DFT results

Compound	Symmetry	Case	Functional	Remark	Result	measured
NbOs$_{2}$Al	Fm$\bar{3}$m	-	PBEsol	-	density 14.19 g/cm3; average nearest-neighbor distance 2.669 Å; a-axis lattice constant 6.164 Å; mean bond length between the Nb site and its 8 nearest neighbours 2.669 Å	-
V$_{3}$Mn$_{3}$Pb$_{2}$	Pm	-	PBEsol	-	density 10.19 g/cm3; average nearest-neighbor distance 2.402 Å; a-axis lattice constant 5.505 Å; b-axis length 4.308 Å; unit-cell edge length c 5.601 Å; β (conventional cell) 116.1 deg	-
ordered Cd$_{0.25}$Zn$_{0.75}$S	Amm2	-	PBEsol	-	density 4.185 g/cm3; average nearest-neighbor distance 2.336 Å; a-axis lattice constant 3.878 Å; b-axis length 9.303 Å; unit-cell edge length c 9.609 Å; mean bond length between the S site and its 4 nearest neighbours 2.381 Å	-
HgZnGaP$_{2}$	P2/m	-	PBE	-	density 6.789 g/cm3; average nearest-neighbor distance 2.552 Å; a-axis lattice constant 5.289 Å; b-axis length 3.494 Å; unit-cell edge length c 5.444 Å; β (conventional cell) 104.8 deg	-
beta-Nb$_{2}$N	-	-	PBEsol	-	density 8.397 g/cm3; average nearest-neighbor distance 2.145 Å; a-axis lattice constant 5.259 Å; unit-cell edge length c 4.950 Å; mean bond length between the Nb site and its 3 nearest neighbours 2.147 Å	a = 5.267, c = 4.988 Å (β); Nb2N (phase not stated): density = 8.08 g/cm³
SnC	R3m	-	PBE	-	density 6.603 g/cm3; average nearest-neighbor distance 2.201 Å; a-axis lattice constant 3.595 Å; unit-cell edge length c 44.07 Å; mean bond length between the Sn site and its 4 nearest neighbours 2.202 Å	-
inverse perovskite Ba$_{3}$PbO	-	-	PBEsol	-	density 6.595 g/cm3; average nearest-neighbor distance 2.939 Å; a-axis lattice constant 5.428 Å; mean bond length between the Ba site and its 2 nearest neighbours 2.714 Å	a = 5.489 Å (single crystal, 295 K, single-crystal X-ray diffraction)
TeCrO6	Pm	-	PBE+D3(BJ)	-	density 3.957 g/cm3; average nearest-neighbor distance 1.724 Å; a-axis lattice constant 3.869 Å; b-axis length 6.134 Å; unit-cell edge length c 5.229 Å; β (conventional cell) 111.3 deg	-
ordered CuS$_{0.5}$Se$_{0.5}$	P3m1	-	rev-vdW-DF2	-	density 5.368 g/cm3; average nearest-neighbor distance 2.291 Å; a-axis lattice constant 3.874 Å; unit-cell edge length c 17.00 Å; average Cu-site bond length (first coordination sphere) 2.414 Å	-
LaAuSb$_{2}$	P4/nmm	-	PBEsol	-	density 9.514 g/cm3; average nearest-neighbor distance 3.009 Å; a-axis lattice constant 4.421 Å; unit-cell edge length c 10.35 Å; mean bond length between the La site and its 12 nearest neighbours 3.346 Å	a = 4.436, c = 10.432 Å (diffraction)
ordered Ga$_{0.5}$Al$_{0.5}$As	P4/mmm	-	PBEsol	-	density 5.554 g/cm3; average nearest-neighbor distance 2.633 Å; a-axis lattice constant 3.741 Å; unit-cell edge length c 5.266 Å; mean bond length between the Ga site and its 6 nearest neighbours 2.641 Å	-
Sr$_{2}$TiRuO$_{6}$	P4/mbm	-	PBE	-	density 5.678 g/cm3; average nearest-neighbor distance 2.102 Å; a-axis lattice constant 5.551 Å; unit-cell edge length c 7.977 Å	-
gamma-Mg$_{2}$SiO$_{4}$	-	-0.8% [110] uniaxial strain	PBEsol	-	density 3.562 g/cm3; average nearest-neighbor distance 1.782 Å; minimum first-shell distance around Mg 2.055 Å; d$_{max}$ from Mg to its first coordination shell 2.069 Å; average strain perpendicular to the loading direction 0.183 %	unstrained Mg2SiO4 (ringwoodite, Fd-3m): density = 3.563 g/cm³ (anhydrous)
Sn$_{2}$PbSi	P$\bar{4}$m2	-	r²SCAN	-	density 6.058 g/cm3; average nearest-neighbor distance 2.713 Å; a-axis lattice constant 4.475 Å; unit-cell edge length c 6.470 Å; mean bond length between the Pb site and its 4 nearest neighbours 2.868 Å	-
Li2CoMn3O8	R-3m	-	PBE	-	density 4.519 g/cm3; average nearest-neighbor distance 1.930 Å; a-axis lattice constant 5.737 Å; unit-cell edge length c 14.14 Å; mean bond length between the Co site and its 6 nearest neighbours 1.936 Å	-
Hf$_{2}$Pt$_{2}$SSe$_{7}$	P3m1	-	PBE+D3(BJ)	-	density 8.308 g/cm3; average nearest-neighbor distance 2.572 Å; a-axis lattice constant 3.707 Å; unit-cell edge length c 22.38 Å; mean bond length between the Hf site and its 6 nearest neighbours 2.644 Å	-
HfZrC2	R-3m	-	PBEsol	doubtful	density 9.762 g/cm3	-
Cd$_{3}$GaC	Pm$\bar{3}$m	-	PBE	-	density 6.866 g/cm3; average nearest-neighbor distance 2.524 Å; a-axis lattice constant 4.662 Å; mean bond length between the Cd site and its 2 nearest neighbours 2.331 Å	-
YLiSi	P-62m	-	PBEsol	-	density 3.521 g/cm3; average nearest-neighbor distance 2.767 Å; a-axis lattice constant 6.939 Å; unit-cell edge length c 4.206 Å; mean bond length between the Li site and its 12 nearest neighbours 2.997 Å	a = 7.023, c = 4.212 Å (Fe2P type)
YPdZnAl	F$\bar{4}$3m	-	PBE	-	density 6.529 g/cm3; average nearest-neighbor distance 2.875 Å; a-axis lattice constant 6.640 Å; mean bond length between the Y site and its 8 nearest neighbours 2.875 Å	-
Hf$_{2}$ZrNbSi$_{4}$	Pmm2	-	PBEsol	-	density 8.031 g/cm3; average nearest-neighbor distance 2.656 Å; a-axis lattice constant 3.766 Å; b-axis length 7.500 Å; unit-cell edge length c 4.783 Å; mean bond length between the Nb site and its 12 nearest neighbours 2.910 Å	-
ordered In$_{0.75}$Al$_{0.25}$P	Cm	-	r²SCAN	-	density 4.236 g/cm3; average nearest-neighbor distance 2.458 Å; a-axis lattice constant 13.58 Å; b-axis length 4.093 Å; unit-cell edge length c 7.095 Å; β (conventional cell) 99.97 deg	-
Na$_{2}$TaNbO$_{6}$	P4/m	-	PBE	-	density 5.642 g/cm3; average nearest-neighbor distance 2.103 Å; a-axis lattice constant 5.542 Å; unit-cell edge length c 3.985 Å; mean bond length between the Na site and its 4 nearest neighbours 2.548 Å	-
TlGa2As3	I-4m2	-	PBE	-	density 5.979 g/cm3; average nearest-neighbor distance 2.545 Å; a-axis lattice constant 4.187 Å; unit-cell edge length c 18.02 Å; mean bond length between the As site and its 4 nearest neighbours 2.579 Å	-